Simulation summary

Q: What does DFT (r2SCAN) give for As2O3 [P21]?
A: The ε_∞ is 3.65.

Task: estimate the DFT (r2SCAN) result for CsRu(CN)3 [P4bm, #100].
Answer: optical dielectric constant calculated with r2SCAN 4.02

Task: estimate the r²SCAN, with independent particles result for ZrRuRhAl [F-43m, #216] (gap: HSE06).
Answer: layer thickness d (OD = 3, λ = 193 nm) 45 nm, film refractive index at 193 nm 1.52 and k (film, λ = 193 nm) 2.38

Task: estimate the DFT (r2SCAN) result for a (011)-oriented surface of ScSbO4 [P21212, #18].
Answer: γ_surf 1.46 J/m2

Q: What does r²SCAN, with independent particles give for MoReSi2 [P4mm]?
A: The k (film, λ = 193 nm) is 2.51, the film refractive index at 193 nm is 2.90 and the layer thickness d (OD = 3, λ = 193 nm) is 40 nm.

Q: What does r²SCAN with the coupling to phonons give for TiNbC2 [R-3m, #166]?
A: The Sommerfeld constant γ from r2SCAN is 4.49 mJ/(mol K²).

Q: What does DFT (r2SCAN) give for BeSi2B2 [I-42d, #122]?
A: The incompressibility is 156 GPa.

Task: estimate the r²SCAN+rVV10 result for a (110)-oriented surface of CdIn4Al2As4Se4 [I-4m2, #119].
Answer: γ_surf 0.73 J/m2

Task: estimate the r²SCAN+U result for Mn2SiO4 (manganese orthosilicate) [Fd-3m, #227].
Answer: calculated energy gap 2.56 eV

Task: estimate the DFT (r2SCAN) result for TiV2C3 [P-3m1, #164].
Answer: mean atomic volume 9.3 Å3/atom

Task: estimate the hybrid DFT (HSE06) result for rutile tin dioxide.
Answer: calculated smallest direct gap 2.84 eV
Measurements on it find a band gap of 3.7 eV (rutile, 0 K).

Q: What does r²SCAN+rVV10 give for a (110)-oriented surface of Si2(CN2)N2 [Aea2, #41] (remark: perhaps lowered by a distortion)?
A: The γ_surf is 1.57 J/m2.

Q: What does DFT (r2SCAN) give for a (0001)-oriented surface of Sc2TiB4O [R-3m, #166]?
A: The workfunction is 4.28 eV.

Q: What does r²SCAN+rVV10 give for Cs3In5F12 [Im-3m, #229]?
A: The mass per unit volume is 5.33 g/cm³, the signed distance to the hull of all other phases (positive above) is 207 meV/atom, the crystal binding energy relative to isolated atoms is 3.80 eV atom⁻¹ and the DOS at the Fermi level is 0.19 per eV per atom.

Task: estimate the hybrid DFT (HSE06) result for Li2Cu7NbV2Te12 [Cmm2, #35].
Answer: calculated energy gap 0.94 eV

Q: What does r²SCAN, from the elastic constants give for Cs3SrSiS4I [P21/c]?
A: The compressional wave speed in the polycrystal is 2.57 km s⁻¹, the polycrystalline transverse sound velocity is 1.38 km s⁻¹ and the θ_D from the elastic constants C_ij is 134 K.

Q: What does r²SCAN with the coupling to phonons give for LiB12 [I-42m] (spin-orbit: if heavy)?
A: The electronic heat capacity coefficient calculated with r2SCAN, after any correction for spin-orbit interaction is 23.78 mJ/(mol K²).

Task: estimate the hybrid DFT (HSE06) result for ordered NaIn0.5Al0.5Sn2 [P21, #4].
Answer: calculated smallest direct gap 1.02 eV

Q: What does HSEsol give for PtI2 (platinum(II) iodide) [Cmce, #64]?
A: The calculated smallest direct gap is 0.52 eV, the calculated E_g^SOC is 0.46 eV, the mass per unit volume is 7.14 g/cm³ and the signed distance to the hull of all other phases (positive above) is 55 meV/atom.
Measurements on PtI2 (P21/c) find a density of 7.65 g/cm³.

Q: What does hybrid DFT (HSE06) give for Pb4Sn2SbAsO13 [C2, #5]?
A: The calculated smallest direct gap is 2.31 eV.

Q: What does hybrid DFT (HSE06) give for CaTe [P63/mmc]?
A: The calculated energy gap is 2.39 eV.
When CaTe (Fm-3m) is measured, the optical gap is 4.1 eV.

Q: What does r²SCAN+rVV10 give for BaSr3SnSeS4 [P1, #1]?
A: The net spin moment is 0.00 Bohr magnetons per atom.

Q: What does DFT (r2SCAN) give for a (010)-oriented surface of ZnGa2SnN4 [Pc, #7]?
A: The IP is 5.72 eV.

Task: estimate the r²SCAN+rVV10 result for Be3PoTe2 [Imm2].
Answer: mean atomic volume 23.3 Å3/atom

Task: estimate the DFT (r2SCAN) result for Li2PtO3 [Fddd].
Answer: incompressibility 116 GPa

Task: estimate the derived from AMSET without the carriers' screening of phonons (r²SCAN's bands fitted to HSE06's, with spin-orbit coupling), and from the phonons' Boltzmann equation (r²SCAN+U) result for Tl4Ni3PdO14 [R-3m, #166] (temperature: 300).
Answer: dimensionless figure of merit at 900 K, optimised over electron concentration, with the phonon thermal conductivity scaled from 300 K 0.59

Task: estimate the isotropic Eliashberg theory in r²SCAN result for Hf5TiN5 [C2/m, #12].
Answer: T_c (isotropic Migdal–Eliashberg) 4.9 K

Q: What does DFT (r2SCAN) give for ZrNbCuSi2As2 [P4/nmm, #129]?
A: The mass per unit volume is 6.63 g/cm³, the signed distance to the hull of all other phases (positive above) is 37 meV/atom, the crystal binding energy relative to isolated atoms is 5.08 eV atom⁻¹ and the DOS at the Fermi level is 0.29 per eV per atom.

Q: What does DFT (r2SCAN) give for HfTaP2 [P63/mmc, #194]?
A: The elastic shear modulus is 77 GPa and the Young's modulus of elasticity is 202 GPa.

Q: What does DFT (r2SCAN) give for Ta4Fe5Sb4 [P-43m, #215]?
A: The E_f is -0.04 eV atom⁻¹.

Task: estimate the r²SCAN0, of the electrons alone, at long wavelengths result for Al2WO6 [P6/mcc, #192].
Answer: linear birefringence 0.142 and refractive index 1.619

Q: What does Boltzmann equation in the hybrid HSE06 give for ScCr(BO3)2 [R-3]?
A: The HSE06 BTE fraction of phonon thermal conductivity arising from intermode tunneling at 300 K is 1.17 % and the average phonon broadening relative to mode frequency at 300 K from the BTE with the HSE06 hybrid functional is 0.69 %.